Calculated properties

tetragonal LiNaAl2Se4 [I-42m] by DFT (r2SCAN) (remark: without LO-TO splitting) -> top optical phonon 418 cm-1
monoclinic Au3Ag7 [C2/m] by r2SCAN+D3(BJ)-ATM -> energy of formation -0.06 eV/atom
tetragonal Ti2CrIr2CuGa2 [P-4m2], P-4m2 chemical order, 100% hetero-pairs by DFT (r2SCAN) -> net moment 0.27 μB/atom
Sb2AsS2 [C2/m], +2.25% biaxial strain in the (001) plane by rVV10 -> volume 26.3 Å³/atom; vs measured: unstrained Sb2AsS2 (C2/m): volume 24.04 Å³/atom (diffraction)
HfCo4Ga3 [I4/mmm] by PET-OMat-S (machine-learned potential) -> volume 12.8 Å³/atom
trigonal Li2Ti7Nb6O30 [P3], -4.5% [1-100] uniaxial strain, lateral dimensions fixed by hybrid DFT (HSE06) (remark: doubtful) -> mean electron mass 2.86 m_e
hexagonal CaAuAs [P-6m2] by DFT (r2SCAN) -> reflectance at 589 nm 41.32 %, refractive index at 589 nm 3.899, extinction coefficient at 589 nm 1.605, refractive index at 193 nm 1.618, extinction coefficient at 193 nm 1.437
Li5HCl4 [I4/mmm], +1% uniaxial strain along [110] by DFT-PBEsol -> volume 15.2 Å³/atom
rhombohedral FeZnZr2O6 [R3] by hybrid DFT (HSE06) -> largest spin moment on one atom 3.697 μB
tetragonal Ca3W2N6 [I4/mmm], (001) plane strained biaxially by +2%, remaining dimensions unchanged by hybrid DFT (HSE06) -> computed band gap 0.00 eV
Nb3In [Pm-3n] by hybrid DFT (HSE06) -> computed band gap 0.00 eV; vs measured: band gap 0 eV (a metal, no gap)
trigonal CsPbInCl6 [P312], (0001) plane strained biaxially by +1.5%, remaining dimensions unchanged by hybrid DFT (HSE06) -> mean distance to the nearest neighbour 2.704 Å, shortest distance from Cl to its first shell of neighbours 2.545 Å, longest distance from Cl to its first shell of neighbours 2.545 Å
HfTi3Se8 [C2/m], +0.75% biaxial strain in the (001) plane by PET-MAD-S 1.6 (machine-learned potential) -> volume 23.0 Å³/atom
tetragonal PtNi2CuGa4 [P4mm] by hybrid DFT (HSE06) -> computed band gap 0.00 eV
α-niobium(IV) oxide [I41/a], [001], [110] shear strain component = +2.4% by MACE-MPA-0 (machine-learned potential) -> energy relative to the unstrained cell 1.561 meV/atom, shear stress 1.705 GPa
trigonal HfTaWN3 [P3m1] by PET-OMAD-S (machine-learned potential) -> shear modulus (Hill average) 106.3 GPa, Young's modulus (Hill average) 288.3 GPa, elastic constant C11 466.8 GPa, elastic constant C12 226.7 GPa, elastic constant C13 304.7 GPa, elastic constant C33 399.5 GPa